Formula, Space group, Theory, Remark, E_form [eV/atom], expt.
eta-Ti3N2, R-3m, LDA, -, -1.86, -
ZnGePAs, I212121, r2SCAN, -, -0.25, -
AgAsCO, No. 11, LDA, -, 0.01, -
CaZrIr, No. 129, r2SCAN, -, -0.63, -
Hf2SnGeO8, No. 21, SCAN+rVV10, -, -2.83, -
TaCuAl, Imma, optB88-vdW, doubtful: it includes the strain energy of another functional's geometry, -0.23, -
CoAl2, No. 225, LDA, -, -0.30, -
ScZrRuRh, No. 216, revTPSS, -, -0.77, -
chalcopyrite CuBSe2, No. 122, PET-OMAD-S (machine-learned potential), -, -0.14, -
K2CdGeS4, I-4, LDA, -, -0.95, -
LaInS3, No. 62, optB88-vdW, doubtful: it includes the strain energy of another functional's geometry, -1.57, -
β-Nb2N, No. 162, LDA, doubtful: it includes the strain energy of another functional's geometry, -1.22, "formation enthalpy = -255.6 kJ/mol (298.15 K, combustion bomb calorimetry)"
In4AlPAs4, No. 44, LDA, -, -0.25, -
V2CN, No. 156, PET-MAD-S 1.6 (machine-learned potential), -, -0.89, -
NaSbO2, No. 15, r2SCAN+D3(BJ)-ATM, doubtful: it includes the strain energy of another functional's geometry, -1.65, -
WAlSe4, Cmmm, PBEsol, -, -0.30, -
Cu3BiTe4, I4/mmm, r2SCAN+SOC, -, 0.12, -
ScPtPdIn, No. 216, HSE06, -, -1.10, -
NiAl4Sn, No. 123, HSE06, -, -0.19, -
Rh2AgZn3, No. 123, MS2, -, -0.33, -
ScGaAl, No. 51, PBEsol, -, -0.55, -
Ga2Al4P3Bi3, No. 115, PBEsol, -, -0.10, -
Ti2Al, No. 194, PBEsol, -, -0.31, -
ZrZnAg2, No. 119, optB88-vdW, doubtful: it includes the strain energy of another functional's geometry, -0.12, -